| compound | symmetry | case | theory | remark | result | experiment |
|---|---|---|---|---|---|---|
| rhombohedral Pb₄S₂SeTe | R3m | As dopant on a Se site, 1 in 4 | PBE | - | theoretical widest DOS gap near the Fermi level E_F 0.293 eV; theoretical energy gap between occupied and unoccupied states 0.000 eV | - |
| CsCl-type MgRh | Pm-3m | - | PBE | - | a 3.121 angstrom; calculated density 6.947 g/cm3; mean NN distance 2.703 angstrom; minimum interatomic distance 2.703 angstrom | a = 3.099 Å (X-ray powder diffraction) |
| hexagonal ordered In₀.₅Ga₀.₅Te | P6₃mc | 2D slab, 2 layers | r²SCAN+D3(BJ)-ATM | - | theoretical smallest valence-to-conduction band gap at the same k-point 1.309 eV | - |
| tetragonal NbZrO₄ | P-4m2 | - | PBE | - | a 3.594 angstrom; cell parameter along the c axis 5.177 angstrom | - |
| diamond cubic silicon(001) surface | - | 14.9 Å film, hydrogen-capped | LDA | - | IP 5.0 eV | - |
| cubic TlScCs₂Cl₆ | Fm-3m | - | B3LYP | - | theoretical band-gap energy 4.9 eV | - |
| monoclinic magnesium metasilicate | C2/m | - | PBEsol | - | electron effective mass m* 0.42 m0 | - |
| HfPtSi | F-43m | (110) surface, 4.3 Å film | PW91 | doubtful: it includes the strain energy of another functional's geometry | E_surf 2.0 J/m² | - |
| rhombohedral NiPd(11-20) surface | R-3m | 9.4 Å film | EAM (force field) | - | E_surf 1.8 J/m² | - |
| triclinic MgSi(010) surface | P-1 | 17.3 Å film | BLYP | - | WF 2.9 eV | - |
| AuBr | P42/ncm | sheet, 4 layers | r²SCAN+D3(BJ) | doubtful | mean NN distance 2.474 angstrom; out-of-plane distance between the outermost atoms 22.68 angstrom; mean layer spacing 6.234 angstrom | - |
| MnFeP2S6 | C2 | sheet, 1 layer | r²SCAN+rVV10 | - | theoretical band-gap energy 0.0 eV | - |
| MoSi2-type Al₂Fe(110) surface | I4/mmm | 10.5 Å film | LDA | doubtful | theoretical band-gap energy 0.0 eV | - |
| monoclinic BiTiScLaO₆ | Pm | - | LDA | doubtful: it includes the strain energy of another functional's geometry | formation energy referenced to the Pmm2 phases of LaSc₂BiO₆ and LaTi₂BiO₆ -12.52 meV/atom | - |
| tetragonal ordered Ta₀.₆Nb₀.₄C | I4/mmm | - | MACE-MPA-0 (machine-learned potential) | - | bulk modulus B_0 366 GPa | - |
| monoclinic Sc₂GaInO₆ | Cm | - | PBEsol | - | electron effective mass m* 0.46 m0 | - |
| layered perovskite Sr2RuO4 | I4/mmm | - | PBE | - | average volume per atom 14 Å³ per atom | volume 13.60 Å³/atom (diffraction) |
| hexagonal MoSnSe₄ | P-6m2 | - | LDA | - | near-Fermi-level density of states (DOS, window half-width ≈ 0.4 eV) 0.329 states/eV per atom | - |
| rhombohedral ordered Sc₀.₅Al₀.₅N(10-10) surface | R-3m | 3.5 Å film | RPBE | - | theoretical smallest valence-to-conduction band gap at the same k-point 1.890 eV | - |
| Sn3GeS8 | P2/m | sheet, 1 layer | PBE0@PBE | - | theoretical smallest valence-to-conduction band gap at the same k-point 2.793 eV | - |
| WMoSe3Te | P3m1 | In substituting for Mo (next to 6 Se), 16.7% In | r²SCAN+rVV10 | - | theoretical energy gap between occupied and unoccupied states 0.000 eV | - |
| thallium fluoride-I | - | 2D slab, 1 layer | rev-vdW-DF2 | - | theoretical smallest valence-to-conduction band gap at the same k-point 3.609 eV | - |
| orthorhombic titanium monosilicide(010) surface | Cmmm | 12.3 Å film | r²SCAN | - | near-Fermi-level density of states (DOS, window half-width ≈ 0.2 eV) 0.636 states/eV per atom | - |
| trigonal LaLi₃PSb | P3m1 | - | PET-MAD-S 1.6 (machine-learned potential) | - | average volume per atom 20 Å³ per atom | - |